DFT results

Crystal & Symmetry & Case & Theory & Result & experiment \\
\hline
tetragonal Ga$_{2}$SiTe & I-42d & -1% uniaxial deformation along [001] & TPSSh & calculated minimum direct band gap 1.491 eV & - \\
rhombohedral ordered Hg$_{0.75}$Zn$_{0.25}$Te & R3m & - & HISS & calculated minimum direct band gap 0.644 eV & - \\
hexagonal Mg$_{2}$ZnO$_{3}$ & P-6m2 & - & DFT-HSE06 & calculated minimum direct band gap 4.086 eV & - \\
Ga4NP2Sb & P-4m2 & - & HSE03 & calculated minimum direct band gap 0.263 eV; VRH shear modulus G 51.21 GPa; E$_{Hill}$ 128.8 GPa; stiffness matrix element C11 170.1 GPa; stiffness matrix element C12 39.90 GPa; stiffness matrix element C13 63.17 GPa & - \\
K4IBrCl2F4 & Amm2 & -3% biaxial strain in the (001) plane & GAM & calculated minimum direct band gap 1.998 eV & - \\
Ca4NAsTe & Cmcm & - & DFT-HSE06 & calculated minimum direct band gap 1.854 eV & - \\
trigonal Ca$_{2}$SrO$_{3}$ & P-3m1 & - & DFT-HSE06 & calculated minimum direct band gap 5.311 eV & - \\
orthorhombic BeZnS$_{2}$ & Pmc2$_{1}$ & - & DFT-HSE06 & calculated minimum direct band gap 4.451 eV & - \\
tetragonal K$_{2}$Ca$_{2}$BiAs & P4mm & - & DFT-HSE06 & calculated minimum direct band gap 1.724 eV & - \\
monoclinic BaSiP$_{2}$O$_{8}$ & C2/m & -3% [010] uniaxial strain, lateral dimensions fixed & B3LYP & calculated minimum direct band gap 7.829 eV & - \\
chalcopyrite silver indium diselenide & - & - & r2SCANh & calculated minimum direct band gap 0.985 eV & band gap 1.2 eV (powder, optical band gap) \\
tetragonal ordered In$_{0.8}$Ga$_{0.2}$P & I-4 & -4.5% uniaxial deformation along [100] & N12-SX & calculated minimum direct band gap 1.669 eV & unstrained In0.8Ga0.2P (alloy, F-43m): band gap 1.54 eV (single crystal, 300 K, direct, absorption) \\